Compound & Space group & System & experiment & Method & Energy of formation [eV per atom] \\
\hline
orthorhombic intermetallic TiAu$_4$ & Pnma & - & - & r²SCAN & -0.30 \\
triclinic NaTaWN$_4$ (sodium tantalum tungsten nitride) & P$\bar{1}$ & - & - & r²SCAN & -0.73 \\
trigonal IrPtSnSiSb & P$\bar{3}$m1 & no spin & - & r2SCAN+rVV10 & -0.40 \\
hexagonal Mg$_2$VSe$_4$F & P6$_3$/mmc & - & - & r2SCAN+rVV10 & -1.32 \\
tetragonal Cu$_3$Se$_2$ (copper selenide) & P$\bar{4}$2$_1$m & - & formation enthalpy = -98.9 kJ/mol, or -0.205 eV/atom (powder, 298.15 K, calorimetry) & r2SCAN+rVV10 & -0.18 \\
monoclinic YAuRu$_2$O$_6$ (yttrium gold ruthenium oxide) & Cm & - & - & r²SCAN & -1.65 \\
tetragonal intermetallic MnRhCuAl$_2$ & I4mm & - & - & r²SCAN & -0.56 \\
orthorhombic Zr$_5$Al$_3$C$_2$ (zirconium aluminum carbide) & Cmcm & - & - & r²SCAN & -0.68 \\
columbite MgNb$_2$O$_6$ & - & no spin & MgNb2O6 (Pbcn): formation enthalpy = -2576 kJ/mol (powder, DSC heat of reaction of MgO with Nb2O5) & r²SCAN & -2.96 \\
orthorhombic Cr$_2$IrSe$_5$ (chromium iridium selenide) & Pnma & - & - & r2SCAN+rVV10 & -0.66 \\
Sr2YbSi3O9 & C2/c & - & - & r²SCAN & -3.23 \\
orthorhombic NbNi$_3$P$_3$ (niobium nickel phosphide) & Pbam & - & - & r2SCAN+rVV10 & -0.72 \\
Be3NiO5 & Cmc21 & - & - & r²SCAN & -2.12 \\
HfMoCl8 & P2 & - & - & r2SCAN+U+rVV10 & -1.56 \\
orthorhombic AuCrF$_3$ (gold chromium fluoride) & Pmmn & - & - & r2SCAN+U & -2.35 \\
Cr2Nb5O4 & I4/mmm & - & - & r²SCAN & -1.57 \\